Formula & Space group & Method & Remark & Result & observed \\
\hline
Na$_3$Hg$_6$Sn$_4$F$_{23}$ & #1 & r²SCAN with independent particles and HSE06's gap, where absorption reaches 1 per μm & by direct transitions alone, 0.14 eV above the indirect gap & photon energy at α = 1 × 10⁴ cm⁻¹ 3.37 eV & - \\
La$_4$PdTl$_{12}$ & #229 & PBEsol, quasi-harmonic to first order & - & orientationally averaged linear TEC α at room temperature (GGA-PBEsol) 19.1 ×10⁻⁶ K⁻¹; average Grüneisen parameter at room temperature (PBEsol) 2.13; (∂P/∂T)_V at room temperature from PBEsol 3.30 MPa/K & - \\
w-BN & P63mc & r²SCAN & - & average volume per atom 5.9 Å³/atom & BN (F-43m): volume 5.91 Å³/atom (diffraction) \\
SnP2S6 & Fdd2 & r²SCAN+rVV10 & - & net magnetization 0.00 Bohr magnetons per atom & - \\
Cs$_2$HgF$_4$ & #139 & DD-r²SCANH with spin-orbit coupling & - & energy by which the lowest direct gap exceeds the band gap with the DD-r2SCANH functional 1.50 eV & - \\
SrSiP2 & I-42d & DD-RSH-CAM with spin-orbit coupling & - & calculated energy gap 1.91 eV & - \\
NaCaP & #26 & GGA-PBEsol & - & average volume per atom 23.1 Å³/atom & - \\
ThTl & #225 & r²SCAN & - & formation energy -0.02 eV atom⁻¹ & - \\
TiMo2 & P-3m1 & r²SCAN & - & spin polarization of the current (negative for minority spin) 0.0 %; smallest principal value of the plasma frequency tensor 5.92 eV; largest principal plasma frequency 6.09 eV; average ρλ product 6.9 10⁻¹⁶ Ω m²; ρλ along the best axis 6.8 10⁻¹⁶ Ω m²; worst-axis ρλ product 7.1 10⁻¹⁶ Ω m² & - \\
NaCa$_2$AsTe$_4$ & #8 & r²SCAN & - & density 4.66 g/cm³; energy above the lowest-energy combination of other phases 83 meV atom⁻¹; cohesive energy (E$_{coh}$) 3.26 eV atom⁻¹ & - \\
chalcopyrite CdGeAs2 & I-42d & r²SCAN+rVV10 & - & average electron effective mass 0.03 mₑ & electron mass 0.035 m_e (chalcopyrite, 300 K) \\
Rb$_2$H$_2$TeSe & #26 & r²SCAN+rVV10 & - & net magnetization 0.00 Bohr magnetons per atom & - \\
LaLuAl$_2$O$_6$ & #11 & r²SCAN & - & calculated energy gap 5.52 eV & - \\
LaTiSbO$_6$ & #149 & r²SCAN & - & highest Γ-point phonon frequency without LO–TO splitting 680 cm^-1; Raman efficiency of the most intense line between 700 and 1400 cm⁻¹ 0.0 10⁻⁹ per cm and steradian; differential Raman cross-section per unit volume summed over all non-LO lines between 700 and 1400 cm⁻¹ 0.0 10⁻⁹ per cm and steradian & - \\
RbSnBrF$_2$ & #11 & r²SCAN+rVV10 & - & average volume per atom 26.0 Å³/atom & - \\
ScTa$_2$C$_3$ & #164 & GGA-PBEsol & - & net magnetization 0.00 Bohr magnetons per atom & - \\